Task: estimate the PBE+D3(BJ) result for a sheet of Sn3S2Se4 [C2/m] (2 layers).
Answer: conduction band minimum below the vacuum level 5.23 eV

Q: What does r²SCAN give for a sheet of MoSSe [P63mc] (3-layer slab) (remark: doubtful)?
A: The conduction band minimum below the vacuum level is 5.75 eV.

Task: estimate the PBE+D3(BJ) result for a sheet of epsilon-InSe [P-6m2] (3 layers).
Answer: conduction band minimum below the vacuum level 4.70 eV
In the lab, InSe (layered, R3m) shows an electron affinity of 4.45 eV (few layers).

Q: What does PBEsol give for the (110) BPC2 surface [P2221] (11.4 Å slab)?
A: The conduction band minimum below the vacuum level is 4.68 eV.

Q: What does HSE06@PBE give for a sheet of BiSbSeTe2 [C2/m] (2-layer slab)?
A: The conduction band minimum below the vacuum level is 4.30 eV.

Task: estimate the optB88-vdW result for a sheet of hafnium tin selenide HfSn3Se8 [P-3m1] (3-layer slab).
Answer: conduction band minimum below the vacuum level 5.92 eV

Q: What does r²SCAN+D3(BJ) give for the (010) face of indium gallium aluminum arsenide InGaAlAs3 [Imm2] (6.2 Å slab)?
A: The conduction band minimum below the vacuum level is 4.70 eV.

Task: estimate the PBE result for a sheet of zirconium sulfide ZrS2.
Answer: conduction band minimum below the vacuum level 5.28 eV

Task: estimate the HSE06@PBE result for the (110) face of yttrium aluminum nitride YAl2N3 [Cmc21] (10.0 Å slab).
Answer: conduction band minimum below the vacuum level 1.49 eV

Task: estimate the PBEsol result for the (010) SiO2 surface [Pna21] (14.1 Å slab).
Answer: conduction band minimum below the vacuum level 4.25 eV
Measurements on SiO2 (amorphous) find an electron affinity of 0.9 eV (300 K, approximate).

Q: What does PBEsol give for neutral v(Te) (6-fold site) in a sheet of Sb2SSeTe (20-atom supercell) (remark: doubtful)?
A: The conduction band minimum below the vacuum level is 4.62 eV.

Q: What does PBE give for the (100) face of palladium platinum sulfide PdPtS2 [P2/m] (15.3 Å slab)?
A: The conduction band minimum below the vacuum level is 5.31 eV.

Q: What does r²SCAN+rVV10 give for a sheet of GeBiSbTe4 [R3m] (1 layer thick) (remark: doubtful)?
A: The conduction band minimum below the vacuum level is 4.24 eV.

Task: estimate the HSE06 result for the (11-20) surface of Pb2SeTe [R-3m] (8.9 Å film).
Answer: conduction band minimum below the vacuum level 3.60 eV

Task: estimate the PBE result for the (11-20) wurtzite BN surface (6.4 Å slab).
Answer: conduction band minimum below the vacuum level 2.86 eV
As measured, BN (cubic, F-43m) has an electron affinity of -0.3 eV.

Q: What does LAK give for the (010) surface of HfZrO4 [Pmmn] (7.1 Å film)?
A: The conduction band minimum below the vacuum level is 2.12 eV.

Task: estimate the LDA result for the (11-20) surface of Ga2NP [P3m1] (7.1 Å film).
Answer: conduction band minimum below the vacuum level 4.55 eV

Task: estimate the revPBE result for the (001) surface of high-temperature clinoenstatite (MgSiO3) [C2/c] (9.9 Å film).
Answer: conduction band minimum below the vacuum level 3.00 eV

Task: estimate the HSE06 result for a (11-20) film of Sr2NF (approx. thickness: 8 Å, orientation: {110} (parent cubic basis), substitution: Cl for outermost F).
Answer: conduction band minimum below the vacuum level 1.52 eV

Q: What does r²SCAN give for a sheet of TiSSe [P63mc] (2-layer slab) (remark: doubtful)?
A: The conduction band minimum below the vacuum level is 5.86 eV.

Q: What does PBE give for the (11-20) ordered Cd0.75Hg0.25Se0.25Te0.75 surface [R3m] (4.5 Å slab)?
A: The conduction band minimum below the vacuum level is 3.18 eV.

Q: What does HSEsol give for the (11-20) SnMgSSe surface [R3m] (7.8 Å slab)?
A: The conduction band minimum below the vacuum level is 3.20 eV.

Q: What does PBEsol give for the (111) Ge surface (H-terminated 16.6 Å slab)?
A: The conduction band minimum below the vacuum level is 4.27 eV.

Task: estimate the LAK result for the (11-20) face of sodium beryllium arsenide NaBeAs [P63/mmc] (5.7 Å slab).
Answer: conduction band minimum below the vacuum level 3.09 eV

Task: estimate the PW91 result for the (110) face of gallium antimonide GaSb (17.6 Å slab).
Answer: conduction band minimum below the vacuum level 3.95 eV
When it is measured, the electron affinity is 4.06 eV (single crystal, (110) face, photoelectric threshold minus gap).

Q: What does PBEsol+D3(BJ) give for a sheet of magnesium cadmium chloride MgCd2Cl6 [P-31m] (3-layer slab)?
A: The conduction band minimum below the vacuum level is 4.10 eV.

Task: estimate the PBEsol+D3 result for a neutral Te vacancy (next to 3 Al) in a sheet of InGa2Al3Te6 (36-atom cell) (remark: doubtful).
Answer: conduction band minimum below the vacuum level 4.43 eV

Task: estimate the r²SCAN result for the (101) Bi2O2Se surface [I4/mmm] (3.7 Å slab).
Answer: conduction band minimum below the vacuum level 3.41 eV

Task: estimate the HSE06@PBE result for the (010) surface of B4N3P [Cm] (4.1 Å film).
Answer: conduction band minimum below the vacuum level 4.06 eV

Task: estimate the PBEsol result for the (100) HfGeO4 surface [Cmmm] (12.9 Å slab).
Answer: conduction band minimum below the vacuum level 6.87 eV

Q: What does LDA+U give for the (001) surface of SrCuO2 [Cmcm] (8.0 Å film)?
A: The conduction band minimum below the vacuum level is 3.88 eV.

Task: estimate the PBE+D3(BJ) result for a sheet of Bi2SSeTe [R3m] (3-layer slab) (remark: doubtful).
Answer: conduction band minimum below the vacuum level 4.65 eV